First-principles data

[HSE06] shandite-type Co3S2Sn2, (0001)-plane biaxial strain: -1%: highest spin moment of any atom = 0.499 μB [measured: unstrained Co3S2Sn2 (rhombohedral shandite, R-3m): ordered moment 0.3 μB (for Co, earlier transport measurements as cited)]
[PW91] AgCrS2 in R3m: highest spin moment of any atom = 2.898 μB [measured: ordered moment 2.66 μB (for Cr, 1.5 K, neutron powder diffraction)]
[PBE] MnNa2O8V3 in R3 (remark: not the ground state): highest spin moment of any atom = 4.240 μB
[PBE] ilmenite NiO3Ti, +1.2% uniaxial deformation along [1-100]: highest spin moment of any atom = 1.528 μB, strain energy E_s = 0.921 meV atom⁻¹, stress along the uniaxial loading direction (positive for tension) = 2.556 GPa [measured: unstrained NiO3Ti (R-3): ordered moment 2.3 μB (for Ni, neutron diffraction)]
[r2SCAN] Mn3SbF12 in Im-3m: highest spin moment of any atom = 4.370 μB
[HSEsol] Bi2FeO6Sc in R3 (remark: not the ground state): highest spin moment of any atom = 3.971 μB
[PBE+U] CdMnTi2O6 in R3, +3.6% shear strain between [11-20] and [0001]: highest spin moment of any atom = 4.617 μB
[PBE+U] Ni2O6Se in P4_2/mnm: highest spin moment of any atom = 1.570 μB
[PBE+U] CoCsF6Ga in Imma: highest spin moment of any atom = 2.790 μB
[PBE] C6Cr8Fe15 in Fm-3m: highest spin moment of any atom = 1.990 μB
[PBE+U] K3MnO4Rb3 in P6_3mc: highest spin moment of any atom = 4.500 μB
[PBE+U] CsLiMn3O6 in C2: highest spin moment of any atom = 3.764 μB
[PW91] Cl2Co, 2D sheet: highest spin moment of any atom = 2.499 μB
[AM05] SeTeV, 2D sheet, in-plane strain: -1%, biaxial: highest spin moment of any atom = 1.176 μB
[PBEsol] Gd2O2Te in I4/mmm: highest spin moment of any atom = 6.772 μB
[revTPSS] MnCr2O4 in Fd-3m: highest spin moment of any atom = 4.273 μB